formula & space group & case & functional & remark & result & experiment \\
\hline
hexagonal ScMg2Se3F & P-6m2 & - & WC & - & cell volume per atom 18.4 Å3/atom & - \\
V4CN3 & Pm-3m & at 7.5 GPa & PET-MAD-S 1.6 (machine-learned potential) & - & VRH shear modulus G 137.1 GPa; Hill Young's modulus EH 355.6 GPa; C11 612.2 GPa; C12 131.6 GPa; C44 92.45 GPa; ν_VRH 0.297 & - \\
hexagonal BN (boron nitride) & P-6m2 & - & GFN1-xTB (tight binding) & - & C44 0.40 GPa & - \\
LaAlSi & I41md & - & PBE+D3 & without LO-TO splitting & highest optical phonon frequency at Γ 429 cm-1 & highest zone-centre phonon 422 cm⁻¹ (body-centered tetragonal, LaPtGe-type, single crystal, 300 K, polarized Raman spectroscopy) \\
Ga3NPAs & P3m1 & +2.4% biaxial strain in the (11-20) plane & PET-OMAD-S (machine-learned potential) & - & strain energy 10.10 meV per atom; mean in-plane stress σ∥ (positive = tensile) 3.555 GPa & - \\
Ca2NF & P-3m1 & - & GGA-PBEsol & - & average electron effective mass 0.36 m_0 & - \\
Cd2SSe & - & isolated sheet & GGA-PBEsol & doubtful & electron affinity 4.72 eV & - \\
monoclinic Pb4SSe2Te & C2/m & +1% [010] uniaxial strain & GGA-PBEsol & - & strain energy 0.486 meV per atom; axial stress under uniaxial loading (tensile positive) 0.556 GPa & - \\
monoclinic WO2 (tungsten dioxide) & P21/c & - & vdW-DF-C09 & - & cell volume per atom 9.9 Å3/atom & volume 11.09 Å³/atom (diffraction) \\
rhombohedral Al2PAs & R3m & - & LDA & without LO-TO splitting & highest optical phonon frequency at Γ 427 cm-1 & - \\
monoclinic BiSbS3 & C2/m & - & HSE06@PBE & - & calculated smallest direct gap 1.129 eV & - \\
rhombohedral Hg4Sb & R-3m & - & WC & doubtful: it includes the strain energy of another functional's geometry & formation enthalpy 0.07 eV atom⁻¹ & - \\
CsLiAg2Cl6 & I-4m2 & at 1.5 GPa & r²SCAN+rVV10 & - & cell volume per atom 24.9 Å3/atom & - \\
trigonal Sc2Ge2Te5 & P-3m1 & - & GGA-PBEsol & - & hole effective mass (harmonic mean over directions) 0.778 m_0 & - \\
NbRuB & P-62m & - & PET-OMat-S (machine-learned potential) & - & formation enthalpy -0.50 eV atom⁻¹ & - \\
W3MoO12 & P4 & - & GGA-PBEsol & - & cell parameter a 5.239 Å; lattice constant c 7.882 Å; mass per unit volume 6.443 g/cm³; nearest-neighbor distance averaged over all atoms 1.827 Å; distance from tungsten to the closest atom in its first coordination shell 1.753 Å; maximum first-shell W–neighbour separation r_max 1.904 Å & - \\